Calculated properties

PET-OMAD-S (machine-learned potential) predicts that FeAs2 (Pnnm) has an isotropic average of the lattice thermal conductivity tensor at 300 K of 32.83 W/(m·K) and a direction-averaged lattice contribution to the thermal conductivity at 300 K with every element isotopically pure of 32.99 W/(m·K). DFT-PBEsol gives Pt3Cu (P-6m2) an electrical resistivity at 300 K of 8.2 uOhm cm. DFT-PBEsol predicts that wurtzite ZnS (starting prototype: wurtzite) has a G_VRH of 33.80 GPa, a Hill-averaged Young's modulus of 88.69 GPa, an energy relative to zinc blende of 2.82 meV per atom, a VRH Poisson's ratio of 0.312 and a polycrystalline longitudinal elastic wave velocity vl of 5.424 km/s. As measured, it has a shear modulus of 33.3 GPa (single crystal), a Young's modulus of 87.3 GPa (single crystal) and a Poisson's ratio of 0.31 (single crystal). As measured, ZnS (sphalerite, F-43m) has a longitudinal speed of sound of 5.38 km/s (isotropic polycrystal average). PET-OMat-S (machine-learned potential) predicts that YNiSb (F-43m) (remark: doubtful) has an isotropic average of the lattice thermal conductivity tensor at 300 K of 8.083 W/(m·K) and a direction-averaged lattice contribution to the thermal conductivity at 300 K with every element isotopically pure of 8.308 W/(m·K). When it is measured, the thermal conductivity is 2.3 W/(m K) (300 K, lattice part). PET-OMAD-S (machine-learned potential) predicts that L10 PtZn (P4/mmm) has a G_VRH of 67.15 GPa, a Hill-averaged Young's modulus of 179.9 GPa, an elastic tensor component C11 of 301.6 GPa, an elastic tensor component C12 of 113.5 GPa, an elastic tensor component C13 of 155.9 GPa and an elastic tensor component C33 of 230.5 GPa. DFT-PBEsol gives the lithium copper phosphide LiCu2P2 (I4/mmm) a ρab (phonon-limited, 300 K) of 10.73 uOhm cm, a ρc (phonon-limited, 300 K) of 8.269 uOhm cm, a dimensionless electron–phonon coupling λel-ph of 0.209 and an electron mean free path at 300 K of 17.88 nm. DFT (LDA) gives the Ag-Al compound AgAl (P-3m1) (remark: doubtful) an electronic density of states near the Fermi level (within about 0.2 eV) of 0.249 states/eV per atom. PBEsol+SOC gives Mg3InC (Pm-3m) a cell volume per atom of 17.7 Å³ per atom. r2SCAN+rVV10 predicts that TaTiRu2 (P4/mmm) has a ΔEf of -0.61 eV atom⁻¹. PET-OMAD-S (machine-learned potential) gives β-Sn (I41/amd) a frequency of the lowest Γ-point optical mode (negative values denote imaginary frequencies) of 40.87 cm⁻¹. PBEsol+D3 predicts that antiperovskite K3AuO (biaxially strained by -1% in the (001) plane) has a strain energy per atom of 0.929 meV per atom and an average in-plane stress (σxx + σyy)/2 (tensile > 0) of -0.612 GPa. HSE06@PBE predicts that rock-salt RbF has a computed min. direct gap of 7.963 eV. Measurements on it find a band gap of 10.3 eV. DFT-PBEsol gives ReAl2 (P63/mmc) a bulk modulus B0 of 138 GPa. SevenNet-0 (machine-learned potential) gives MgAuSn (P63mc) a cell volume per atom of 22.9 Å³ per atom. When MgAuSn (F-43m) is measured, the volume is 21.95 Å³/atom (diffraction). DFT-PBEsol gives the magnesium boride MgB2 (P6/mmm) (in the unit cell of YB2) an electronic density of states near the Fermi level (within about 0.2 eV) of 0.263 states/eV per atom, an avg. Fermi velocity vF of 7.845 10⁵ m/s, a ħω_p (directional average) of 6.332 eV, an ωp (basal plane) of 6.491 eV, a c-axis unscreened plasma energy of 6.001 eV and an orientationally averaged ρλ figure of merit of 10.66 10⁻¹⁶ Ω m². WC predicts that ordered Sc0.5Ga0.5N (R-3m) has a direction-averaged hole mass mh (harmonic mean) of 0.638 m₀. DFT-PBE gives the Ni-Cu-In compound Ni3CuIn2 (P-6m2) (in the unit cell of Ni3AgIn2) a computed energy band gap of 0.00 eV. DFT-PBE gives body-centered cubic Nb (biaxially strained by -1.5% in the (001) plane) a computed energy band gap of 0.00 eV. Experiment gives unstrained Nb (Im-3m) a band gap of 0 eV (a metal, no gap). DFT-PBEsol gives ruarsite (RuAsS) (P21/c) an elastic Debye temperature θD of 516.2 K. SevenNet-0 (machine-learned potential) predicts that the Zr-V compound ZrV (Pm-3m) has an alloy formation energy referenced to the Im-3m phases of vanadium and zirconium of 274.4 meV per atom. PBE+SOC gives zinc-blende CdTe (biaxially strained by -0.5% in the (001) plane) a direction-averaged hole mass mh (harmonic mean) of 0.114 m₀. As measured, unstrained CdTe (F-43m) has a hole mass of 0.63 m_e. DFT-PBEsol predicts that zircon LuVO4 has a cell volume per atom of 12.7 Å³ per atom. As measured, LuVO4 (I41/amd) has a volume of 12.80 Å³/atom (298 K, diffraction). EAM (force field) gives the Cu-Al compound Cu2Al3 (P-3m1) (biaxially strained by +2% in the (0001) plane) a cell volume per atom of 14.1 Å³ per atom. DFT-HSE06 predicts that CdAs2O6 (P-31m) has a computed energy band gap of 3.93 eV. PBE+D4 gives the calcium cadmium phosphide CaCd2P2 (P-3m1) (biaxially strained by +1.2% in the (0001) plane) a computed min. direct gap of 0.834 eV. As measured, unstrained CaCd2P2 (P-3m1) has a band gap of 1.58 eV (powder, photoluminescence). DFT-r2SCAN gives the Ag-Cu-Sn compound Ag3Cu3Sn2 (P-6m2) a frequency of the lowest Γ-point optical mode (negative values denote imaginary frequencies) of 53.13 cm⁻¹. DFT-PBEsol predicts that alpha-CaF2 has a direction-averaged hole mass mh (harmonic mean) of 1.901 m₀, a G_VRH of 42.07 GPa, a Hill-averaged Young's modulus of 108.8 GPa, an elastic tensor component C11 of 166.0 GPa and an elastic tensor component C12 of 48.18 GPa. In experiments on CaF2 (Fm-3m), the shear modulus is 41.8 GPa (fluorite, isotropic polycrystalline average), the Young's modulus is 108 GPa (cubic, 293 K, polycrystal average from single-crystal data), the C11 is 164 GPa (single crystal, 300 K) and the C12 is 44.8 GPa (fluorite, single crystal, 298 K). DFT-PBEsol predicts that rock-salt TiC (uniaxial [111] strain of -1.5%, laterally clamped) has a ρab (phonon-limited, 300 K) of 11.68 uOhm cm, a ρc (phonon-limited, 300 K) of 10.66 uOhm cm, a dimensionless electron–phonon coupling λel-ph of 0.184 and an electron mean free path at 300 K of 24.11 nm. Experimentally, unstrained TiC (Fm-3m) has a resistivity of 60 μΩ cm (298 K) and a resistivity of 52 μΩ cm. GLLB-SC predicts that ordered CdS0.5Se0.5 (P3m1) has a computed min. direct gap of 1.769 eV. RPBE predicts that NbWMo (I4mm) has an electronic density of states near the Fermi level (within about 0.2 eV) of 0.431 states/eV per atom and an avg. Fermi velocity vF of 7.662 10⁵ m/s. DFT-PBE gives 3R-LaCuO2 an electron effective mass of 0.70 m₀. DFT (LDA) gives half-Heusler TiCoSb a ΔEf of -0.79 eV atom⁻¹.